{"formula": "CFe2Mo4", "sg": "Fd-3m", "xc": "DFT-PBE", "V/N [Å³ per atom]": 13.0}
{"formula": "matlockite-type BaBrF", "xc": "DFT (LDA)", "V/N [Å³ per atom]": 23.6, "measured": "volume = 25.20 Å³/atom (diffraction)"}
{"formula": "CGe5Si2", "sg": "P3m1", "case": "-3% strain applied along the [11-20] axis", "xc": "DFT (LDA)", "V/N [Å³ per atom]": 18.2}
{"formula": "BrClI2In4", "sg": "Cm", "case": "at a pressure of 1.5 GPa", "xc": "DFT-PBEsol", "V/N [Å³ per atom]": 30.2}
{"formula": "zinc-blende InP", "xc": "DFT (LDA)", "V/N [Å³ per atom]": 24.6, "measured": "volume = 25.03 Å³/atom (diffraction)"}
{"formula": "AlAsInSb", "sg": "Pmm2", "case": "+3.6% strain applied along the [001] axis", "xc": "SCAN", "V/N [Å³ per atom]": 28.8}
{"formula": "AlB2-type Si2Th", "xc": "DFT-PBEsol", "V/N [Å³ per atom]": 19.9, "measured": "volume = 19.35 Å³/atom (diffraction)"}
{"formula": "Li2HfO3", "sg": "C2/m", "case": "+3% biaxial strain in the (001) plane", "xc": "DFT-PBEsol", "V/N [Å³ per atom]": 11.1}
{"formula": "VO2", "sg": "Fm-3m", "xc": "SevenNet-l3i5 (machine-learned potential)", "V/N [Å³ per atom]": 9.0, "measured": "VO2 (P21/c): volume = 9.79 Å³/atom (diffraction)"}
{"formula": "MoO3Pb", "sg": "Pm-3m", "case": "at a pressure of 20 GPa", "xc": "PET-OMAD-S (machine-learned potential)", "V/N [Å³ per atom]": 11.6}
{"formula": "CCo3Nb3", "sg": "Fd-3m", "xc": "DFT-PBE", "V/N [Å³ per atom]": 13.1}
{"formula": "cubic O2Zr", "xc": "DFT (LDA)", "V/N [Å³ per atom]": 10.6, "measured": "volume = 11.34 Å³/atom (diffraction)"}
{"formula": "ThCr2Si2-type As2BaRu2", "xc": "DFT-r2SCAN", "V/N [Å³ per atom]": 21.5}
{"formula": "AuC4CoRb4", "sg": "P-3m1", "xc": "optB88-vdW", "V/N [Å³ per atom]": 25.4}
{"formula": "AlSb", "sg": "Cmcm", "case": "-1.5% strain applied along the [010] axis", "xc": "revPBE", "V/N [Å³ per atom]": 24.5, "measured": "unstrained AlSb (F-43m): volume = 28.86 Å³/atom (diffraction)"}
{"formula": "BiSbSe3", "sg": "C2", "xc": "PET-OMAD-S (machine-learned potential)", "V/N [Å³ per atom]": 27.0}